Simulation summary

monoclinic GeSi₅N₈ (Pm) by DFT-PBE → lattice parameter a 7.718 angstrom, unit cell dimension b 2.955 angstrom, unit-cell edge length c 7.742 angstrom
Ca2Ge (Pnma), As substituting for Ge, 12.5% As by DFT (r2SCAN) → lattice parameter a 7.624 angstrom, unit cell dimension b 4.824 angstrom, unit-cell edge length c 9.063 angstrom, average bond length at the dopant site (9 nearest neighbors) 3.231 angstrom, lattice volume change on a per-atom basis -0.319 %
ZrTiN (Cmmm), O substituting for N (next to 4 Ti and 2 Zr), 1 in 8 by DFT-PBE → lattice parameter a 7.033 angstrom, unit cell dimension b 7.681 angstrom, unit-cell edge length c 3.174 angstrom, average bond length at the dopant site (6 nearest neighbors) 2.174 angstrom, lattice volume change on a per-atom basis -0.001 %
hexagonal Hf₅Ga₃ (P6₃/mcm), Nb-for-Hf substitution (Nb_{Hf}) (15-fold site), Nb doping level: 5% by DFT-PBE → lattice parameter a 8.014 angstrom, unit-cell edge length c 5.686 angstrom, average bond length at the dopant site (15 nearest neighbors) 3.225 angstrom, lattice volume change on a per-atom basis -0.741 %
HfCo, (110) film, about 9 Å thick by DFT-PBEsol → lattice parameter a 3.112 angstrom, unit cell dimension b 4.401 angstrom
trigonal BeZnO₂ (P3m1) by DFT-PBE → lattice parameter a 2.967 angstrom, unit-cell edge length c 5.010 angstrom, calculated density 4.626 g/cc, average nearest-neighbor distance 1.732 angstrom, minimum distance between any two atoms 1.596 angstrom
orthorhombic iron diarsenide (FeAs₂) (Pnnm), P-for-As substitution (P_{As}), P doping level: 6.25% by DFT-PBE → lattice parameter a 5.293 angstrom, unit cell dimension b 5.979 angstrom, unit-cell edge length c 2.883 angstrom, average bond length at the dopant site (4 nearest neighbors) 2.336 angstrom, lattice volume change on a per-atom basis -1.040 %
orthorhombic K₂MnTe₂ (Ibam) by DFT-PBE → lattice parameter a 7.482 angstrom, unit cell dimension b 14.28 angstrom, unit-cell edge length c 6.995 angstrom [measured: a = 7.478, b = 14.105, c = 6.873 Å (diffraction, on the paper's own axes)]
monoclinic LiH₂N (C2), O-for-N substitution (O_{N}), site fraction 1/8 by DFT-PBEsol → lattice parameter a 7.012 angstrom, unit cell dimension b 10.24 angstrom, unit-cell edge length c 5.175 angstrom, average bond length at the dopant site (2 nearest neighbors) 1.016 angstrom, lattice volume change on a per-atom basis 6.498 %
orthorhombic CaCdPCl (Pmm2) by DFT-PBE → lattice parameter a 4.402 angstrom, unit cell dimension b 5.158 angstrom, unit-cell edge length c 4.276 angstrom
t-zirconium dioxide, Bi-for-Zr substitution (Bi_{Zr}), site fraction 1/8 by DFT-PBEsol → lattice parameter a 3.615 angstrom, unit-cell edge length c 5.242 angstrom, average bond length at the dopant site (4 nearest neighbors) 2.209 angstrom, lattice volume change on a per-atom basis 3.218 %
hexagonal InGaSSe (P-6m2), Hg-for-In substitution (Hg_{In}), site fraction 1/8 by PBE+D3(BJ) → lattice parameter a 3.802 angstrom, unit-cell edge length c 15.99 angstrom, average bond length at the dopant site (4 nearest neighbors) 2.706 angstrom, lattice volume change on a per-atom basis -1.134 %
Sc2O3 (R-3c) by DFT-PBEsol → lattice parameter a 5.312 angstrom, unit-cell edge length c 14.13 angstrom, calculated density 3.979 g/cc, average nearest-neighbor distance 2.056 angstrom, minimum distance between any two atoms 2.056 angstrom [measured: Sc2O3 (cubic, Ia-3): density = 3860 kg/m³]
titanium monosilicide (TiSi), (100)-oriented film, thickness: approx. 13 Å by DFT-PBEsol → lattice parameter a 3.623 angstrom, unit cell dimension b 4.964 angstrom, average nearest-neighbor distance 2.448 angstrom, thickness between the outermost atoms 11.29 angstrom
hexagonal Re₂C (P6₃/mmc), Mn-for-Re substitution (Mn_{Re}), site fraction 1/16 by DFT-PBEsol → lattice parameter a 2.827 angstrom, unit-cell edge length c 9.792 angstrom, average bond length at the dopant site (3 nearest neighbors) 2.068 angstrom, lattice volume change on a per-atom basis -1.270 %
rhombohedral nickel monoaluminide (NiAl) (R-3m), Pd-for-Ni substitution (Pd_{Ni}), +1.6% equibiaxial strain in (0001) ∥ cubic {111}, replacing 1 in every 16 by DFT-PBE → lattice parameter a 2.775 angstrom, unit-cell edge length c 11.69 angstrom, average bond length at the dopant site (12 nearest neighbors) 2.695 angstrom, lattice volume change on a per-atom basis 0.560 %
monoclinic Sn₂Si₃Ge₅ (Cm), Bi-for-Si substitution (Bi_{Si}) (site 1 of 2), site fraction 1/9 by DFT (r2SCAN) → lattice parameter a 7.122 angstrom, unit cell dimension b 20.59 angstrom, unit-cell edge length c 4.147 angstrom, average bond length at the dopant site (4 nearest neighbors) 2.741 angstrom, lattice volume change on a per-atom basis 3.714 %
tetragonal niobium phosphide (NbP) (I4₁md) by DFT-PBE → lattice parameter a 3.342 angstrom, unit-cell edge length c 11.45 angstrom, calculated density 6.439 g/cc, average nearest-neighbor distance 2.542 angstrom, minimum distance between any two atoms 2.542 angstrom [measured: a = 3.331, c = 11.365 Å, density = 6.48 g/cm³ (β)]
GeS (R3m) by rev-vdW-DF2 → lattice parameter a 3.798 angstrom, unit-cell edge length c 9.821 angstrom, calculated density 4.252 g/cc, average nearest-neighbor distance 2.559 angstrom, average interlayer spacing 3.273 angstrom [measured: GeS (amorphous): density = 3.31 g/cm³]
orthorhombic PtCuAsS₂ (Cmc2₁) by DFT (r2SCAN) → lattice parameter a 3.767 angstrom, unit cell dimension b 15.83 angstrom, unit-cell edge length c 5.871 angstrom [measured: a = 3.756, b = 15.876, c = 5.852 Å (diffraction, on the paper's own axes)]
ZnCr2O4 (I41/amd), H substituting for O, 1 in 16 by DFT-PBE → lattice parameter a 5.935 angstrom, unit-cell edge length c 8.335 angstrom, average bond length at the dopant site (4 nearest neighbors) 1.980 angstrom, lattice volume change on a per-atom basis -0.702 %
Sn2Ge3Si3 (P1), Ga substituting for Si (site 4 of 6), 1 in 12 by DFT-PBEsol → lattice parameter a 4.094 angstrom, unit cell dimension b 7.117 angstrom, unit-cell edge length c 13.62 angstrom, average bond length at the dopant site (4 nearest neighbors) 2.466 angstrom, lattice volume change on a per-atom basis 0.229 %
monoclinic H₂CdGeO₄ (Pm) by DFT-PBEsol → lattice parameter a 4.575 angstrom, unit cell dimension b 3.040 angstrom, unit-cell edge length c 5.140 angstrom
orthorhombic sodium plumbite (Na₂PbO₂) (P2₁2₁2₁) by DFT-PBEsol → lattice parameter a 5.030 angstrom, unit cell dimension b 6.752 angstrom, unit-cell edge length c 9.823 angstrom, calculated density 5.677 g/cc, average nearest-neighbor distance 2.219 angstrom, minimum distance between any two atoms 2.149 angstrom
WS2 (P63/mmc) by PBE+D3(BJ) → lattice parameter a 3.154 angstrom, unit-cell edge length c 12.14 angstrom [measured: a = 3.154 Å (2H)]
orthorhombic TaWN₂ (Imm2) by DFT-PBE → lattice parameter a 2.924 angstrom, unit cell dimension b 5.777 angstrom, unit-cell edge length c 5.041 angstrom, calculated density 15.32 g/cc, average nearest-neighbor distance 2.207 angstrom, minimum distance between any two atoms 2.204 angstrom
rhombohedral Sb₃V₃N₈ (R3) by DFT-PBE → lattice parameter a 9.965 angstrom, unit-cell edge length c 7.378 angstrom
L21 NbFe₂Al, Mo-for-Nb substitution (Mo_{Nb}), site fraction 1/8 by DFT-PBE → lattice parameter a 5.898 angstrom, average bond length at the dopant site (8 nearest neighbors) 2.521 angstrom, lattice volume change on a per-atom basis -0.483 %
cubic magnesium scandium sulfide (MgSc₂S₄) (Fd-3m) by DFT (r2SCAN) → lattice parameter a 10.66 angstrom [measured: a = 10.627 Å (diffraction)]
GeSc2Te4 (I-4m2) by DFT-PBEsol → lattice parameter a 5.816 angstrom, unit-cell edge length c 11.51 angstrom, calculated density 5.741 g/cc, average nearest-neighbor distance 2.879 angstrom, minimum distance between any two atoms 2.848 angstrom
ScSbSe2Te (R3m) by PBE+D3(BJ) → lattice parameter a 4.010 angstrom, unit-cell edge length c 28.65 angstrom, calculated density 5.646 g/cc, average nearest-neighbor distance 2.760 angstrom, average interlayer spacing 9.550 angstrom
SnGeSe2 (Cmc21) by DFT (r2SCAN) → lattice parameter a 5.872 angstrom, unit cell dimension b 5.942 angstrom, unit-cell edge length c 11.97 angstrom, calculated density 5.556 g/cc, average nearest-neighbor distance 2.643 angstrom, minimum distance between any two atoms 2.571 angstrom